## AgTl2AlF6 in #225
HSE06 hybrid DFT results
calculated Eg (direct): 4.987 eV

## BaNiZn in #194
r2SCAN+rVV10 results
mean atomic volume: 24.1 Å^3/atom

## ordered Cd0.4Zn0.6S0.4Te0.6 in #160
N12 results
mean atomic volume: 26.8 Å^3/atom

## HfSn3SSe7 in #156
optB88-vdW results
mean atomic volume: 26.5 Å^3/atom

## Mg2Si in Fm-3m
HSE06 hybrid DFT results
calculated Eg (direct): 2.580 eV
measured: smallest direct gap = 2.17 eV (roughly, at 77 K, by reflectivity)

## AgBaAs in #187
DFT-LDA results
C13: 26.83 GPa
C33: 85.92 GPa
C44: 26.58 GPa
VRH Poisson's ratio: 0.263
longitudinal sound velocity vl (polycrystalline): 3.891 km/s
aggregate shear-wave velocity VS: 2.207 km/s

## CaRe2O8 in P-3m1
rVV10 results
mean atomic volume: 16.0 Å^3/atom

## BaMgAu in #129
DFT (PBEsol) results
mean atomic volume: 28.8 Å^3/atom

## rock-salt ScSe in #225, -0.75% biaxial strain in the (110) plane
SevenNet-l3i5 (machine-learned potential) results
remark: without LO-TO splitting
highest Γ-point phonon frequency: 238 cm⁻¹

## Rb2TeO2F4 in #87
SevenNet-l3i5 (machine-learned potential) results
C44: 6.27 GPa
VRH Poisson's ratio: 0.251
longitudinal sound velocity vl (polycrystalline): 2.231 km/s
aggregate shear-wave velocity VS: 1.286 km/s
Debye temperature ΘD from the average sound velocity: 154.7 K

## PtGe in #44, on the lattice of SnGe
r2SCAN meta-GGA results
average nearest-neighbor distance: 2.474 Å
avg. NN distance at the Pt site (4 neighbors): 2.515 Å

## CsRbGeBr4 in #107, +2% biaxial strain in the (110) plane, other dimensions held
GW (G₀W₀@r2SCAN) results
calculated Eg (direct): 2.393 eV

## RhIn in #198
r2SCAN meta-GGA results
mean atomic volume: 17.0 Å^3/atom
measured: RhIn (Pm-3m): volume = 16.32 Å³/atom (diffraction)

## Ba4Zn in #87
PET-OMat-S (machine-learned potential) results
remark: without LO-TO splitting
highest Γ-point phonon frequency: 90 cm⁻¹

## Hf4Pt4ZnHg3 in P-1
MACE-MPA-0 (machine-learned potential) results
remark: doubtful: it relaxed to a cell whose proportions differ from the given one's by over 8%
formation energy from the elements: -0.67 eV/atom

## hcp Ru, +1% uniaxial strain along [1-100]
PET-MAD-S 1.6 (machine-learned potential) results
E(ε) − E(0): 1.599 meV/atom
longitudinal stress in uniaxial tension (+) or compression (−): 3.836 GPa

## Mg3Au2Zn in P4/mmm
DFT (PBEsol) results
near-Fermi-level density of states (DOS, window half-width ≈ 0.2 eV): 0.275 states/eV per atom
C11: 78.69 GPa
C12: 83.29 GPa
C13: 70.08 GPa
C33: 89.91 GPa
C44: 54.67 GPa

## ZrNbP2 in R3m
r2SCAN meta-GGA results
phonon-limited basal-plane resistivity at 300 K: 46.73 μΩ·cm
e-ph resistivity at 300 K (I ∥ c): 38.72 μΩ·cm
electron-phonon coupling constant λ: 0.666
electron MFP at 300 K: 3.333 nm

## Ni9CuAg2 in #12
HSEsol results
remark: doubtful: the cell isn't fully relaxed
net magnetic moment μ: 0.68 μB/atom

## InS in #58
SCAN+rVV10 results
mean atomic volume: 24.1 Å^3/atom
measured: volume = 23.29 Å³/atom (diffraction)

## Zn6S5Te in #8
r2SCAN meta-GGA results
calculated Eg (direct): 1.340 eV

## chalcopyrite CdGeAs2
DFT-LDA results
calculated E_gap: 0.00 eV
measured: band gap = 0.53 eV (chalcopyrite, 298 K)

## W2HfSi2C5 in #156
DFT (PBEsol) results
mean atomic volume: 12.3 Å^3/atom

## full-Heusler VNi2Sn
PBEsol+DMFT results
largest local d moment surviving at long times in the paramagnet: 1.190 Bohr magnetons
largest instantaneous d-shell moment m_inst: 2.220 Bohr magnetons
quasiparticle mass renormalisation: 1.943

## Rb3HCl2 in #164
PET-MAD-S 1.6+D3(BJ) (machine-learned potential) results
C44: 13.77 GPa
VRH Poisson's ratio: 0.256
longitudinal sound velocity vl (polycrystalline): 3.059 km/s
aggregate shear-wave velocity VS: 1.752 km/s
Debye temperature ΘD from the average sound velocity: 181.8 K

## Ga7AlAs7Bi in #160
PET-MAD-S 1.6+D3(BJ) (machine-learned potential) results
mean atomic volume: 23.5 Å^3/atom

## SiBr4 in #121
HSE06+D3 results
remark: doubtful: two programs disagree under rev-vdW-DF2
unit cell dimension a: 5.958 Å

## ordered Na0.5Li0.5GaS2 in #82
r2SCAN+D3(BJ) results
directionally averaged hole effective mass (harmonic mean): 0.715 m_0

## YCuPdIn in #216, on the lattice of YPtPdIn
DFT (PBEsol) results
lowest zone-center optical phonon frequency (negative if imaginary): 71.31 cm⁻¹
electron-phonon coupling constant λ: 0.973
electron MFP at 300 K: 2.794 nm

## Sc4S3O3 in C2
PET-OMat-S (machine-learned potential) results
incompressibility: 91 GPa

## BaZnSi in #194
optB86b-vdW results
near-Fermi-level density of states (DOS, window half-width ≈ 0.2 eV): 0.295 states/eV per atom

## KNaZrCl6 in I-4
DFT (PBEsol) results
remark: doubtful
directionally averaged hole effective mass (harmonic mean): 2.108 m_0